Simulation summary

Compound  Space group  System  Method  Remark  Result  expt.
tetragonal CoFeMn2C4  I-4, #82  uniaxial [001] strain of -3.6%, laterally clamped  DFT (PBEsol)  doubtful  elastic strain energy 13.76 meV atom⁻¹  -
PtPdNi5  Imm2  on the lattice of CoPdNi5  r2SCAN meta-GGA  -  density of electronic states g(E) within roughly 0.2 eV on either side of the Fermi level 1.109 states/eV per atom; spin polarisation near the Fermi level -75.00 %; maximum spin magnetic moment on a single atom 0.795 μ_B  -
CoAg3  Pm-3m  -  r2SCAN meta-GGA  doubtful  average band velocity magnitude at E_F 8.021 10⁵ m/s; spin polarisation near the Fermi level -17.19 %  -
trigonal MoZr2SiC4  P3m1, #156  -  r2SCAN meta-GGA  -  cell volume per atom 14.0 Å³/atom  -
dimorphite (tetraarsenic trisulfide)  -  external pressure of 1 GPa  r2SCAN+D3(BJ)  -  average electron effective mass 0.94 m_e  -
rhombohedral Be2Hg2MgTe5  R3m, #160  -  r2SCAN meta-GGA  -  density ρ 6.010 g/cm3; average nearest-neighbor distance 2.607 Å; lattice parameter a 4.369 Å; unit cell dimension c 108.5 Å; ⟨d⟩ from the Be site to its 4 NNs 2.571 Å  -
orthorhombic AlRuTi  Amm2, #38  uniaxial [001] strain of +3%, laterally clamped  PET-OMAD-S (machine-learned potential)  -  elastic strain energy 10.49 meV atom⁻¹; uniaxial normal stress (compression negative) 7.248 GPa  -
cubic FeMnRb2C6N6  Fm-3m, #225  constrained to the Cs2MnFeC6N6 lattice  DFT-LDA  doubtful: a control may not isolate what it is meant to, or may not be quite as described  magnetic moment 0.31 μ_B/atom  -
CdHgSe2  R-3m  -  r2SCAN meta-GGA  -  cell volume per atom 23.4 Å³/atom  -
orthorhombic ordered Nb3In0.25Al0.75  Pmmm, #47  ε_[010] = +1.5%, uniaxial  r2SCAN meta-GGA  doubtful: the average over energy may be far from the value at the Fermi level itself, and can even change the other way  density of electronic states g(E) within roughly 0.4 eV on either side of the Fermi level 1.111 states/eV per atom  -
tetragonal SnCu4Mg3  I4/mmm, #139  constrained to the Mg3Cu4Al lattice  PET-OMat-S (machine-learned potential)  -  polycrystalline shear modulus in the Voigt-Reuss-Hill approximation 39.73 GPa; Young's modulus (Voigt–Reuss–Hill average) 105.4 GPa; elastic constant C11 180.0 GPa; elastic constant C12 35.09 GPa; elastic constant C13 91.13 GPa; elastic constant C33 119.9 GPa  -
trigonal Mo3NbSe6Te2  P3m1, #156  biaxial ε_∥ = +0.8%, (0001) plane  r2SCAN+D3(BJ)  doubtful: the average over energy may be far from the value at the Fermi level itself, and can even change the other way  density of electronic states g(E) within roughly 0.4 eV on either side of the Fermi level 0.242 states/eV per atom  -
In2SSe2  Immm  on the lattice of Sc2SSe2  r2SCAN meta-GGA  -  average nearest-neighbor distance 2.648 Å; ⟨d⟩ from the In site to its 6 NNs 2.672 Å  -
orthorhombic BiInAu2  Pmmm, #47  -  r2SCAN meta-GGA  -  theoretical energy gap 0.00 eV  -
Hf3NbCu4  P4/mmm  -  MACE-MPA-0 (machine-learned potential)  -  cell volume per atom 16.4 Å³/atom  -
monoclinic ordered AgIn0.5Ga0.5Se0.5Te1.5  Cm, #8  50% unlike-species pairs, Cm ordering  HSE06 hybrid DFT  doubtful: it includes the strain energy of another functional's geometry  total energy with respect to the P1 configuration with 67% unlike-atom pairs 32.55 meV atom⁻¹  -
orthorhombic Pb2Te2Se  Cmcm, #63  -  DFT (PBEsol)  -  formation energy from the elements -0.25 eV per atom  -
rhombohedral ordered GaP0.8As0.2  R-3m, #166  -  MACE-MPA-0 (machine-learned potential)  -  elastic constant C44 55.50 GPa; Voigt-Reuss-Hill Poisson ratio ν_VRH 0.273; polycrystalline P-wave velocity 5.275 km s⁻¹; S-wave velocity of the polycrystalline material 2.947 km s⁻¹; θ_D from the mean sound velocity 378.1 K  -
tetragonal ordered Cd0.25Zn0.75Se  I-42m, #121  -  HSE06 hybrid DFT  -  cell volume per atom 24.5 Å³/atom  -
tetragonal MoCaO3  I4/mcm, #140  -  PET-MAD-S 1.6 (machine-learned potential)  -  cell volume per atom 11.8 Å³/atom  MoCaO3 (Pnma): volume = 11.84 Å³/atom (diffraction)
δ′-Ti2N  I41/amd  +1.2% uniaxial strain along [001]  PET-MAD-S 1.6 (machine-learned potential)  -  cell volume per atom 12.6 Å³/atom  unstrained Ti2N (I41/amd): volume = 12.58 Å³/atom (diffraction)
chalcopyrite silver aluminum telluride  -  biaxial ε_∥ = -1.5%, (100) plane  mBJ  -  orientationally averaged effective hole mass (harmonic average) 0.452 m_e  -
monoclinic Hg4Mg2Se4TeS  Cm, #8  -  DFT (PBEsol)  -  formation energy from the elements -0.50 eV per atom  -
Ni2Co4Pd  R3m  -  DFT (PBEsol)  doubtful: the average over energy may be far from the value at the Fermi level itself, and can even change the other way  density of electronic states g(E) within roughly 0.2 eV on either side of the Fermi level 1.177 states/eV per atom  -
monoclinic SnCdCu2S3Se  Cc, #9  -  r2SCAN meta-GGA  -  cell volume per atom 22.2 Å³/atom  -
monoclinic Zn3Pb3S2Se4  Cm, #8  -  vdW-DF3-opt2  doubtful: it includes the strain energy of another functional's geometry  formation energy from the elements -0.52 eV per atom  -
tetragonal Pd2USi2  I4/mmm, #139  biaxial ε_∥ = +3.6%, (001) plane  DFT (PBEsol)  doubtful: the result may have an error that comes from the set-up or the analysis  maximum spin magnetic moment on a single atom 1.965 μ_B  unstrained Pd2USi2 (ThCr2Si2 type, I4/mmm): ordered moment = 2 μB (for U)
orthorhombic CH4N2S (thiourea)  Pmc21, #26  -  MACE-MPA-0+D3(BJ) (machine-learned potential)  -  cell volume per atom 10.7 Å³/atom  -
cubic In8IrCu3  Pm-3m, #221  external pressure of 3 GPa  HISS  -  theoretical energy gap 0.00 eV  -
monoclinic PdSBr  C2/m, #12  biaxial ε_∥ = +1.5%, (001) plane  rev-vdW-DF2  -  cell volume per atom 23.3 Å³/atom  -
C38H52N2Se2  P-1  -  rVV10  -  cell volume per atom 8.6 Å³/atom  -
trigonal Sn3SeTe2  P-3m1, #164  -  DFT (PBEsol)  -  cell volume per atom 29.4 Å³/atom  -